Within r2SCAN+rVV10, Bi$_{2}$MgSe$_{4}$ (space group R-3m, No. 166) is found to have an atomic volume of 26.7 Å^3/atom.

Within rev-vdW-DF2, GeSb$_{3}$Se$_{6}$ (space group R3, No. 146) is found to have an atomic volume of 29.2 Å^3/atom.

B$_{2}$O$_{6}$SnZn (space group R-3, No. 148) was studied in HSE06, where its atomic volume equals 9.7 Å^3/atom.

Within r²SCAN, ordered Sc$_{0.5}$Al$_{0.5}$N (space group Pna2$_{1}$, No. 33) is found to have an atomic volume of 12.1 Å^3/atom.

Within r2SCAN+U, tetragonal spinel Cr$_{2}$CuO$_{4}$ is found to have an atomic volume of 10.2 Å^3/atom. Experiment gives it a volume of 10.10 Å³/atom (293 K, diffraction).

Within HSEsol, Bi$_{2}$O$_{6}$W (space group Aea2, No. 41) is found to have an atomic volume of 13.5 Å^3/atom. Experimentally, Bi2O6W (Pca21) has a volume of 13.53 Å³/atom (296 K, diffraction).

Within r²SCAN, Cd2ZnS3 (space group Cmc21) is found to have an atomic volume of 23.2 Å^3/atom.

YCdPb (space group P-62m) was studied in r²SCAN, where its atomic volume equals 26.6 Å^3/atom.

Within r²SCAN, Co$_{2}$Tb$_{2}$Tl (space group Cmmm, No. 65) is found to have an atomic volume of 21.2 Å^3/atom.

Within r2SCAN+rVV10, O$_{6}$SnTi$_{2}$ (space group P-31m, No. 162) is found to have an atomic volume of 10.7 Å^3/atom.

fcc Cu was studied in PBEsol, where its atomic volume equals 11.3 Å^3/atom. Measurements on it find a volume of 11.81 Å³/atom (diffraction).

ilmenite-type NaNbO$_{3}$ (space group R-3, No. 148) was studied in HSE06+D3, where its atomic volume equals 12.3 Å^3/atom. Experiment gives it a volume of 12.83 Å³/atom (diffraction).